Calculations on NaLuTi2O6 (space group Pmn21) with r²SCAN yield an elastic shear modulus of 88 GPa and an elastic modulus (E) of 227 GPa.
Calculations on ZnInGaTe4 (space group I-4) with HSE yield a theoretical band gap Eg of 1.80 eV.
Calculations on CuZn2GaTe4 (space group I-42m) with Boltzmann equation in the hybrid HSE06 yield an off-diagonal fraction κOD/κL at 300 K from phonon Boltzmann transport at the HSE06 level of 1.27 %, a HSE06 Boltzmann-transport lattice thermal conductivity anisotropy (highest/lowest direction) at 300 K of 1.04, a lattice thermal conductivity along the least conductive direction at 300 K (BTE, HSE06) of 10.51 W/m-K, an average phonon broadening relative to mode frequency at 300 K from the BTE with the HSE06 hybrid functional of 1.10 % and a HSE06 lattice thermal conductivity κ_lat at 300 K, averaged over x, y and z of 10.7 W/m-K.
With r2SCAN+U, we obtain for MnTi4(PO4)6 (space group R-3) an elastic shear modulus of 57 GPa and an elastic modulus (E) of 148 GPa.
Calculations on the (20-3) facet of Na2Mg2O3 (space group P2_1/c) with r²SCAN yield a surface energy of 1.04 J m⁻².
With r²SCAN, we obtain for CuBe2GaTe4 (space group I-42m) an elastic shear modulus of 34 GPa and an elastic modulus (E) of 86 GPa.
With r2SCAN+rVV10, we obtain for AgSnSe2 (silver tin diselenide) (space group R-3m) a magnetic moment per atom of 0.00 μB per atom.
With r²SCAN, we obtain for Y2ON (space group R-3m) a cell volume per atom of 14.2 Å^3/atom.
Calculations on the (10-11) surface of Pd4As3Se5 (space group R3) with r²SCAN yield a surface energy of 0.41 J m⁻².
With r²SCAN, we obtain for ZrCuSi2 (space group P4/nmm) a ΔHf of -0.54 eV/atom.
With r2SCANh, we obtain for CuInTeS (space group I2_12_12_1) a ΔHf of -0.51 eV/atom.
Calculations on the (112) facet of scheelite strontium tungsten oxide with r²SCAN yield a surface energy of 0.63 J m⁻².
With r2SCAN with the coupling to phonons, we obtain for LaIr2Ge2 (space group P4/nmm) a Sommerfeld constant γ from r2SCAN of 9.71 mJ/(mol K²).
Calculations on the (100) facet of Be2PbSiAs4 (space group I-4) with r²SCAN yield a surface energy of 0.82 J m⁻².
Calculations on HfTaC2 (space group R-3m) with r2SCAN, for the best-conducting or the mean polarisation (remark: above a zero of ε1 at 1.97 eV that is too damped to count) yield an energy of the first plasmon for the polarisation of highest conductivity or averaged over polarisations of 22.50 eV.
With r²SCAN, we obtain for CdGaAsS (space group Pca2_1) a theoretical density of 5.02 g/cm³, an E_hull (compound itself excluded from the hull) of 20 meV/atom and an E_coh of 3.04 eV/atom.
Calculations on Sc4Ni3Al16 (space group P4/mmm) with r²SCAN yield a magnetic moment per atom of 0.00 μB per atom.
Calculations on the (100) surface of Mg3Ga3Al (space group Imm2) with r²SCAN yield a workfunction of 3.55 eV.
Calculations on Pr2BiN (space group P4/nmm) with r²SCAN yield a visible light transmission (VLT) at 10 nm film thickness of 35 %, a plasmonic quality factor −ε1/ε2 at 633 nm of 0.00, a power reflection coefficient at 633 nm of 37 %, a ΔR between polarizations at 633 nm of 1 points, an average interband ε2 from 800 to 2500 nm of 9.5 and a spectrally averaged (700–1350 nm) volume-normalised absorption of a small nanosphere in water of 4.2 μm² per μm³.
Calculations on Cu2BeSnSe4 (space group I-4) with r²SCAN yield a magnetic moment per atom of 0.00 μB per atom.
Calculations on Bi2SeS2 (space group Pnma) (carriers: electrons, per-atom: 0.05) with r²SCAN yield a superconducting critical temperature Tc with 0.05 added electrons per atom in r2SCAN of 5.4 K, a r2SCAN-based critical temperature for superconductivity in anisotropic theory under n-type doping of 0.05 electrons per atom of 5.5 K, a r2SCAN electron-phonon coupling constant λ at a doping of 0.05 electrons per atom of 0.94 and a logarithmic moment ω_log of the r2SCAN Eliashberg spectral function at a doping level of 0.05 e⁻/atom of 7.7 meV.
With HSE, we obtain for ordered Sc3.5In1.5N (space group Cmmm) a phonon mean free path at 50% cumulative lattice thermal conductivity at 300 K (BTE, HSE06) of 49.8 nm and a fractional four-phonon scattering rate Γ4/Γ_tot of heat-carrying phonons at 300 K from the HSE06 Boltzmann transport equation (BTE) of 4.3 %.
Calculations on Mn2OF3 (space group Imma) with r2SCAN+U yield a maximum on-site magnetic moment of 4.06 μ_B, a Js of 1.46 T and a lowest energy among non-FM spin configurations, referenced to FM of 4 meV per magnetic atom.
Calculations on the (11-23) facet of Zn3InAlO6 (space group R3m) with r²SCAN (remark: may be polar) yield a surface energy of 1.42 J m⁻².
With r2SCAN+rVV10, we obtain for the (021) facet of (C4H4N2)(C2I2) (space group P-1) a surface energy of 0.17 J m⁻².
Calculations on olivine-type magnesium thioaluminate with DD-r2SCANH yield a theoretical band gap Eg of 4.77 eV. Measurements on MgAl2S4 (Pnma) find an optical gap of 4.33 eV (at 13 K, by optical absorption, on a single crystal).
With r²SCAN, we obtain for LiNbO2 (lithium niobite) (space group P6_3/mmc) a mean O 1s core-level shift due to screening of 1.10 eV.
With r²SCAN, we obtain for the (001) facet of Ti6TaRh5 (space group Immm) a surface energy of 1.98 J m⁻².
Calculations on the (110) surface of DyNiBi (space group F-43m) (no spin) with r²SCAN yield a surface energy of 1.24 J m⁻².
Calculations on SiPN3 (space group P2_1) with r²SCAN yield a cell volume per atom of 11.2 Å^3/atom.
Calculations on Sr2VN3 (space group C2/c) with r²SCAN yield a κph,a (300 K, r2SCAN BTE) of 2.16 W/m-K, a κL along b at 300 K (r2SCAN, phonon BTE) of 1.47 W/m-K, a c-axis κ_lat at 300 K from first-principles Boltzmann transport (r²SCAN) of 1.57 W/m-K, a phonon mean free path at 50% cumulative lattice thermal conductivity at 300 K (BTE, r2SCAN) of 3.6 nm, an isotopically pure average lattice thermal conductivity at 300 K (r2SCAN, BTE) of 1.74 W/m-K and a four-phonon contribution to the total scattering rate of heat-carrying phonons at 300 K (BTE, r2SCAN) of 20.5 %.
With Boltzmann equation in r2SCAN, we obtain for Ca2Si5N8 (space group Cc) a r2SCAN BTE coherent share of κ_lat at 300 K of 11.07 %, a ratio of maximum to minimum directional lattice thermal conductivity at 300 K from the Boltzmann transport equation with the r2SCAN functional of 1.69, a smallest eigenvalue of the κL tensor at 300 K (r2SCAN-BTE) of 4.45 W/m-K, a r2SCAN average phonon linewidth-to-frequency ratio at 300 K of 1.3 % and a mean κ_lat at T = 300 K obtained by solving the phonon Boltzmann equation with r2SCAN force constants of 6.25 W/m-K.